First-principles data

Task: estimate the a Pourbaix diagram (r2SCAN+rVV10, with tabulated energies of ions and oxides) result for LaOSe [P21/c, #14].
Answer: worst-case fractional loss of atoms except O and H by dissolution or volatilisation at pH 7 for potentials from −0.7 to 0.7 V 100 %, Pilling–Bedworth ratio for the O-containing solids formed at the material's least stable point from −0.7 to 0.7 V at pH 7 0.0 and maximum Pourbaix decomposition energy at pH 7 from −0.7 to 0.7 V 0.62 eV atom⁻¹

Q: What does GGA-PBE give for CaSe2 [Pa-3, #205]?
A: The formation enthalpy is -1.26 eV atom⁻¹.

Q: What does r2SCAN+rVV10 give for CsCdP [P63/mmc]?
A: The calculated smallest valence-to-conduction band separation at the same k-point is 0.72 eV.

Q: What does r²SCAN give for Hg2Li3CsS4 [I-4m2, #119]?
A: The formation enthalpy is -1.00 eV atom⁻¹.

Task: estimate the GGA-PBE result for VMnSi [P4/nmm].
Answer: net magnetic moment μ 0.00 μ_B/atom

Task: estimate the HSE06 result for KCoO2 [P4/nmm].
Answer: calculated bandgap 3.24 eV

Task: estimate the r²SCAN result for Al2Pt2Rh [I4/mmm, #139].
Answer: net magnetic moment μ 0.00 μ_B/atom

Q: What does r2SCAN+U give for PdNiO3 [R-3, #148]?
A: The density is 6.86 g/cm^3.

Q: What does r²SCAN give for RhTc3 [P63/mmc, #194]?
A: The bulk modulus B_0 is 305 GPa.

Task: estimate the r²SCAN result for cubic MoSrO3 [Pm-3m, #221].
Answer: average volume per atom 12.7 Å³/atom

Q: What does r2SCAN+rVV10 give for DyB2O4Cl [P-1] (remark: 4f moments left out)?
A: The net magnetic moment μ is 0.00 μ_B/atom.

Task: estimate the r2SCAN+U result for UCd2F8 [I-42m, #121].
Answer: calculated bandgap 1.75 eV